Formula & Space group & Case & Method & Remark & Result & lab value \\
\hline
Fr$_{2}$HfCl$_{6}$ & #164 & - & PET-MAD-S 1.6 (machine-learned potential) & - & C$_{44}$ 4.39 GPa; Poisson's ratio from the Hill-averaged bulk and shear moduli 0.284; isotropic aggregate V$_{P}$ 2.162 km s⁻¹; transverse wave speed c$_{T}$ in a polycrystalline solid 1.187 km s⁻¹; Debye temperature from elastic constants 124.2 K & - \\
GeSi$_{2}$ & #164 & +1.2% biaxial strain in the (0001) plane & rSCAN & - & calculated band gap 0.35 eV & - \\
Mg$_{2}$MoO$_{5}$ & #63 & - & r²SCAN & - & CBM effective mass 1.39 m_0 & - \\
Ni$_{2}$ZrSnO$_{6}$ & #146 & spins alternating (0001) planes & PBEsol+SOC & doubtful: it includes the strain energy of another functional's geometry & ΔE relative to the ferromagnetic (FM) start -63.19 meV per Ni atom & - \\
AgCdAlTe$_{3}$ & #8 & +1.6% biaxial strain in the (001) plane, other dimensions held & r²SCAN & - & calculated E$_{g}$^dir 0.817 eV & - \\
Ag$_{2}$CuInS$_{4}$ & #121 & - & PET-OMat-S (machine-learned potential) & - & lowest optical phonon frequency at Γ (imaginary shown as negative) 57.58 cm⁻¹ & - \\
Sc$_{4}$AsS$_{4}$ & #12 & - & HSE & - & electronic density of states near the Fermi level (within about 0.2 eV) 0.214 states/eV per atom & - \\
Cd2SiGeP3Sb & P1 & - & r²SCAN & - & directionally averaged hole effective mass (harmonic mean) 0.186 m_0 & - \\
AgAlGeO$_{4}$ & #82 & +1.2% biaxial strain in the (001) plane & SCAN & doubtful & directionally averaged hole effective mass (harmonic mean) 3.861 m_0 & - \\
MoWO$_{6}$ & #99 & -2.4% uniaxial strain along [110] & GGA-PBEsol & - & σ (uniaxial, tension positive) -11.34 GPa & - \\
AuCl$_{3}$ & #14 & at 2 GPa & r2SCAN+D3(BJ) & - & longest center-to-vertex distance in the Au coordination polyhedron 2.346 angstrom; volumetric change -10.20 % & - \\
Ba$_{2}$BiH & #129 & - & GW (G0W0 from HSE06) & - & calculated E$_{g}$^dir 1.473 eV & - \\
A15 V3Pt & Pm-3n & at 1.5 GPa & SevenNet-l3i5 (machine-learned potential) & - & V/N 13.9 A^3/atom & V3Pt (Pm-3n) at ambient pressure: volume 13.95 Å³/atom (diffraction) \\
V3WC4 & P4/mmm & - & MACE-MPA-0 (machine-learned potential) & - & Hill-averaged shear modulus G$_{H}$ 166.6 GPa; Hill-averaged Young's modulus 430.1 GPa; C$_{11}$ 574.3 GPa; C$_{12}$ 299.6 GPa; C$_{13}$ 169.6 GPa; C$_{33}$ 662.8 GPa & - \\
RuS$_{2}$ & #194 & - & r2SCAN+D3(BJ) & - & formation enthalpy -0.28 eV per atom & RuS2 (Pa-3): formation enthalpy -49.2 kcal/mol (298 K) \\
Ga$_{4}$AlP$_{2}$As$_{3}$ & #44 & -1.2% biaxial strain in the (010) plane & r²SCAN & doubtful & absorption index k at 589 nm 0.090 & - \\
Mn$_{4}$Pt$_{2}$ZnCu & #21 & - & GGA-PBEsol & - & calculated band gap 0.00 eV & - \\
V$_{3}$NiN & #221 & on the lattice of V3PtN & GGA-PBEsol & - & total magnetic moment per atom 0.00 μ_B/atom & - \\
Pb$_{2}$CdZnSe$_{4}$ & #6 & at 0.5 GPa & HSE & - & longest center-to-vertex distance in the Zn coordination polyhedron 2.513 angstrom; volumetric change -2.120 % & - \\
SnH$_{3}$BrClF & #62 & - & r2SCAN+D3(BJ) & - & lowest optical phonon frequency at Γ (imaginary shown as negative) 12.47 cm⁻¹ & - \\
Mn2FePtPd2 & P4mm & on the lattice of Mn2FePtNi2 & r²SCAN & - & calculated band gap 0.00 eV & - \\
Sn2CdS3 & I4/mmm & - & SCAN+rVV10 & - & V/N 23.4 A^3/atom & - \\
CV2 & Pbcn & - & r2SCAN-L & - & electronic density of states near the Fermi level (within about 0.4 eV) 0.642 states/eV per atom & - \\
gamma-CuTi-type TiAg & - & -0.8% uniaxial strain along [110] & rev-vdW-DF2 & - & electronic density of states near the Fermi level (within about 0.2 eV) 0.549 states/eV per atom & - \\